α-NbO2 (I4_1/a, No. 88) by r2SCAN+D3 => electronic permittivity 9.83 [measured: electronic permittivity = 7.4 (low-temperature tetragonal, along c, 298 K, IR reflectance oscillator fit)]
double perovskite Ba2MgO6W (Fm-3m, No. 225) by HSE06 => lattice constant a 8.097 Å [measured: a = 8.112 Å (single crystal, 300 K, single-crystal X-ray diffraction)]
Bi12SiO20 (I23) by vdW-DF2 => isotropic shear modulus 25.4 GPa, isotropic Young's modulus 65.2 GPa, isotropic Poisson's ratio 0.284, elastic constant C11 101 GPa, elastic constant C12 24.9 GPa, elastic constant C13 24.9 GPa [measured: shear modulus = 33 GPa, Young's modulus = 84 GPa, Poisson's ratio = 0.28, C11 = 129 GPa (sillenite), C12 = 29.4 GPa (sillenite)]
cubic perovskite GeO3Sr by BLYP => bulk modulus 141 GPa [measured: bulk modulus = 203 GPa (powder, synchrotron X-ray diffraction at 22-55 GPa)]